Formula	Symmetry	Functional	Remark	Result	experimental value
monoclinic Bi2CaMn2	P2_1/m, No. 11	r2SCAN+rVV10	-	maximum on-site magnetic moment 4.34 μB; magnetization 0.00 T; magnetic energy difference ΔE = E_other − EFM (lowest-energy other order) -121 meV per magnetic atom	Bi2CaMn2 (trigonal CaAl2Si2-type, P-3m1): ordered moment = 3.85 μB (for Mn, neutron diffraction)
Zn2SiO4-III	Pnma	DD-r2SCANH with spin-orbit coupling	-	calculated band gap 6.59 eV	Zn2SiO4 (willemite, R-3): band gap = 5.4 eV
rhombohedral BiO3Y	R3c, No. 161	r2SCAN+rVV10	-	modulus of rigidity 22 GPa; E 59 GPa	-
Tm2TeS2	Immm	HSE06	without spin-orbit coupling	hole Fermi surface complexity factor (HSE06) 1.7; mh* in the lightest direction (HSE06) 0.17 mₑ; HSE06-calculated hole mass mh along the highest-mass direction 1.44 mₑ; smallest HSE06-calculated vertical energy distance from the hole band to the next band near the VB edge 0.20 eV; assured hole complexity factor calculated with the HSE06 hybrid functional 1.5; assured hole density-of-states effective mass (HSE06) 0.53 mₑ	-